We ran PBE on TiSiO$_{4}$ in Pnc2, orthorhombic ((001) plane strained biaxially by -1%) and found that its unit cell dimension a is 4.709 Å, its b lattice parameter is 4.360 Å, its lattice parameter c is 5.269 Å, its D$_{calc}$ is 4.297 g/cm³, its mean nearest-neighbour (NN) spacing is 1.781 Å and its minimum first-shell distance around Si is 1.726 Å. We ran PBEsol on GdRu$_{2}$Si$_{2}$ in I4/mmm, tetragonal and found that its unit cell dimension a is 4.145 Å, its lattice parameter c is 9.559 Å, its D$_{calc}$ is 8.402 g/cm³ and its mean nearest-neighbour (NN) spacing is 2.521 Å. Experiment gives it a = 4.165, c = 9.613 Å (tetragonal ThCr2Si2-type, 300 K, neutron powder diffraction). We ran PBEsol on NiTa$_{2}$O$_{6}$ in P$\bar{1}$, triclinic ((001) plane strained biaxially by -1%) and found that its unit cell dimension a is 4.929 Å, its b lattice parameter is 7.308 Å, its lattice parameter c is 9.238 Å, its D$_{calc}$ is 7.935 g/cm³, its mean nearest-neighbour (NN) spacing is 1.846 Å and its minimum first-shell distance around Ta is 1.771 Å. When Co$_{2}$PbSb in Amm2, orthorhombic is calculated with PBE, the unit cell dimension a is 3.947 Å, the b lattice parameter is 3.757 Å and the lattice parameter c is 9.710 Å. We ran r2SCAN on NaCdSb in Pnma, orthorhombic ((100) plane strained biaxially by +2.4%) and found that its unit cell dimension a is 7.871 Å, its b lattice parameter is 4.858 Å, its lattice parameter c is 8.728 Å, its D$_{calc}$ is 5.118 g/cm³, its mean nearest-neighbour (NN) spacing is 3.040 Å and its minimum first-shell distance around Cd is 2.941 Å. When Pt3NiGe2Si2 in Pm (-1.5% biaxial strain in the (001) plane) is calculated with PBEsol, the unit cell dimension a is 5.492 Å, the b lattice parameter is 3.501 Å, the lattice parameter c is 6.047 Å, the D$_{calc}$ is 12.07 g/cm³, the mean nearest-neighbour (NN) spacing is 2.407 Å and the minimum first-shell distance around Pt is 2.408 Å. We ran PBEsol on Sn$_{2}$Ge$_{3}$Se$_{5}$ in C2/m, monoclinic and found that its unit cell dimension a is 13.46 Å, its b lattice parameter is 4.033 Å, its lattice parameter c is 9.880 Å, its D$_{calc}$ is 6.048 g/cm³, its mean nearest-neighbour (NN) spacing is 2.794 Å and its angle between the a and c axes of the conventional cell is 119.5 °. We ran PBEsol on rhombohedral Sb and found that its unit cell dimension a is 4.327 Å, its lattice parameter c is 11.05 Å, its D$_{calc}$ is 6.769 g/cm³ and its mean nearest-neighbour (NN) spacing is 2.931 Å. Measurements on it find a = 4.301 Å (A7 (Sb-I), 4 K, X-ray diffraction) and a density of 6.62 g/cm³ (A7).